DFT results

| Compound | Symmetry | Case | Method | Remark | Result | lab value |
|---|---|---|---|---|---|---|
| V3Zn3Al | P63/m | (0001) surface, 6.5 Å film | PBEsol | - | surface energy 1.9 J/m2 | - |
| orthorhombic CdP₂ | - | Zn atom occupying a Cd lattice site, on 1 of 8 sublattice sites | LDA | - | theoretical widest gap near the Fermi level 1.262 eV; theoretical gap between filled and empty levels 1.262 eV | undoped CdP2 (phase not stated): band gap 2.02 eV |
| CaTcF₆ | No. 225 | - | r²SCAN | doubtful: the average over energy may be far from the value at the Fermi level itself, and can even change the other way | density of states within about 0.4 eV of the Fermi level 1.033 states/eV per atom | - |
| ordered Sn₀.₅Ge₀.₅ | No. 115 | Sb atom occupying a Sn lattice site (site 1 of 2), on 1 of 16 sublattice sites | MS-PBEl | doubtful: it includes the strain energy of another functional's geometry | substitution energy 0.2 eV | - |
| EuCuSb | P63/mmc | neutral Cu-on-Sb antisite, 24-atom cell | HSE12 | - | spin polarisation near the Fermi level 48.11 %; net spin moment of the cell 56.85 μB; largest spin moment on one atom 6.993 μB | - |
| HfW₂RuO₈ | No. 35 | N atom occupying an O lattice site (site 1 of 4), on 1 of 16 sublattice sites | r²SCAN | - | lattice constant a 6.849 Å; lattice constant b 6.849 Å; lattice constant c 5.858 Å; mean distance from the doped site to its 3 nearest neighbours 2.027 Å; change in volume per atom 0.316 % | - |
| CaPb2SnTe4 | P2/m | - | MACE-MPA-0 (machine-learned potential) | - | shear modulus (Hill average) 21.01 GPa; Young's modulus (Hill average) 53.04 GPa; Poisson's ratio (Hill average) 0.263; longitudinal speed of sound in a polycrystal 3.160 km/s; transverse speed of sound in a polycrystal 1.793 km/s; elastic Debye temperature 182.5 K | - |
| In₄AlGa₃N₂As₆ | No. 8 | - | PBEsol | - | density of states within about 0.4 eV of the Fermi level 0.070 states/eV per atom; energy of mixing from In2Al2NAs3 and In2Ga2NAs3 in the Pmm2 structure 0.864 meV/atom | - |
| orthorhombic Bi₂Se₃ | No. 62 | - | HSE06 | - | lattice constant a 12.54 Å; lattice constant b 4.114 Å; lattice constant c 11.60 Å; density 7.268 g/cm³; mean distance to the nearest neighbour 2.744 Å; mean distance from Bi to its 7 nearest neighbours 3.134 Å | a = 11.83, b = 4.09, c = 11.62 Å (diffraction, on the paper's own axes); Bi2Se3 (trigonal, R-3m): density 7.4 g/cm³ |
| K₂AgVSe₄ | No. 70 | (100) surface plane, 4.4 Å slab | PBEsol | - | ionization energy 3.9 eV | - |
| PtCuAl | No. 164 | - | HSEsol | - | density of states within about 0.4 eV of the Fermi level 0.275 states/eV per atom | - |
| Hf₅CuSb₃ | No. 193 | neutral Hf vacancy (7-fold site), 36-atom supercell, referenced to the pure elements | r²SCAN | - | formation energy 1.6 eV | - |
| NbMo₂SSe₅ | - | neutral S antisite on the Se site (site 2 of 5) in a sheet, supercell size: 27 atoms | HSE12 | - | density of states within about 0.4 eV of the Fermi level 0.192 states/eV per atom | - |
| Sc₂Pd₄ZnIn | No. 166 | Ta atom occupying a Sc lattice site, on 1 of 8 sublattice sites | r²SCAN | - | lattice constant a 4.533 Å; lattice constant c 22.32 Å; mean distance from the doped site to its 14 nearest neighbours 2.931 Å; change in volume per atom -0.278 % | - |
| Y₂ScAg | No. 123 | - | r²SCAN+SOC | - | density of states within about 0.4 eV of the Fermi level 1.393 states/eV per atom | - |
| ICl | No. 8 | neutral Cl vacancy (1-fold site), I-rich limit, 32-atom supercell | r²SCAN+D3(BJ) | - | formation energy 0.3 eV | - |